Calculated properties

Formula, Symmetry, Functional, Remark, Volume [Å³ per atom], experiment
triclinic Ti3W5O16, "P1, triclinic", r²SCAN, -, 10.1, -
tolovkite (IrSbS), P213, r2SCAN+rVV10, -, 18.5, IrSbS (Pca21): volume 18.23 Å³/atom (diffraction)
monoclinic TiGe2, "P2_1/m, monoclinic", SG4, -, 15.6, TiGe2 (Fddd): volume 15.97 Å³/atom (diffraction)
hexagonal YNbN2, "P6_3/mmc, hexagonal", PET-OMat-S (machine-learned potential), -, 12.3, -
rhombohedral BaNiSn2, "R-3m, rhombohedral", r2SCAN+rVV10, -, 26.7, -
tetragonal ZnGa2Se2S2, "P-42m, tetragonal", SevenNet-l3i5 (machine-learned potential), -, 23.1, -
trigonal MgScCu2Ga2, "P-3m1, trigonal", PET-OMat-S (machine-learned potential), -, 16.3, -
RbKScSbTe4, P2/m, GGA-PBEsol, -, 34.0, -
hexagonal RbMnBr3, "P6_3/mmc, hexagonal", HISS, not the ground state, 32.5, volume 31.55 Å³/atom (diffraction)
monoclinic BaSrSH2, "C2/m, monoclinic", WC, -, 22.6, -
orthorhombic TiRu4Si2Ge, "Pmmm, orthorhombic", mBEEF, -, 12.9, -
cubic TiRuRhIn, "F-43m, cubic", GGA-PBEsol, -, 15.1, -
HfIrCuAl, F-43m, PET-OMAD-S (machine-learned potential), -, 15.1, -
monoclinic BiSb3S2Se2Te2, "Cm, monoclinic", rev-vdW-DF2, -, 28.6, -
rhombohedral RuNi2Cu2, "R-3m, rhombohedral", GGA-PBEsol, -, 11.5, -
monoclinic MoW3Sb6, "Cm, monoclinic", PET-MAD-S 1.6 (machine-learned potential), -, 21.4, -
tetragonal WSi, "P4/nmm, tetragonal", r²SCAN, -, 14.0, -
monoclinic BaSrRu2Te2O12, "C2, monoclinic", HSE, -, 14.7, -
YIr3AlB, P63/mmc, GGA-PBEsol, -, 15.1, -
monoclinic CuAlSTe, "Cc, monoclinic", HSE, -, 22.7, -
cubic NaPbIrH6, "F-43m, cubic", r²SCAN, -, 11.4, -
Ni6Ag2SnPb11, Pm, HISS, -, 21.9, -
tetragonal CaPb2SnTe4, "P4/mmm, tetragonal", r²SCAN, -, 33.9, -
hexagonal Co2Sn3, "P6_3/mmc, hexagonal", GGA-PBEsol, -, 18.0, -